DFT results

## ZnMn2Se4 (Fd-3m), +2.4% biaxial strain in the (001) plane
DFT (PBE) results
electronic DOS in a window of about ±0.4 eV centered on the Fermi energy: 0.423 states/eV per atom
spin polarization around the Fermi energy: 65.11 %
largest on-site spin moment: 3.784 μB
energy relative to the unstrained structure: 3.622 meV atom⁻¹
average in-plane normal stress (+ tensile, − compressive): 1.193 GPa

## Au2Ag3In5Sn2 (Cm)
DFT (PBEsol) results
calculated VBM–CBM gap: 0.00 eV

## LaFeSi (P4/nmm)
revPBE results
cell volume per atom: 20.6 Å^3/atom

## 1T-SnSSe, +0.5% biaxial strain in the (0001) plane
PBE+D3(BJ) results
calculated minimum vertical band gap: 1.109 eV

## TiSiO4 (P2)
DFT (PBEsol) results
Hill-averaged shear modulus GH: 18.87 GPa
Hill Young's modulus EH: 38.43 GPa

## BP (P-6m2)
GFN1-xTB (tight binding) results
cell volume per atom: 11.0 Å^3/atom
measured: BP (F-43m): volume 11.77 Å³/atom (diffraction)

## In2CuSn (P4/mmm)
PET-OMat-S (machine-learned potential) results
lowest zone-center optical phonon frequency (negative if imaginary): -31.37 cm⁻¹

## SiGe (Pmma)
rSCAN results
lowest zone-center optical phonon frequency (negative if imaginary): 108.5 cm⁻¹

## In3GaSe4 (I-42m), +1% biaxial strain in the (001) plane, other dimensions held
DFT-LDA results
calculated VBM–CBM gap: 0.00 eV

## Ge5Si (P-62m)
GFN1-xTB (tight binding) results
lowest zone-center optical phonon frequency (negative if imaginary): 52.65 cm⁻¹

## TiTaAl4 (Amm2)
r2SCAN meta-GGA results
remark: doubtful: it includes the strain energy of another functional's geometry
E_form: -0.38 eV atom⁻¹

## w-BN
DFT (PBEsol) results
lowest zone-center optical phonon frequency (negative if imaginary): 468.1 cm⁻¹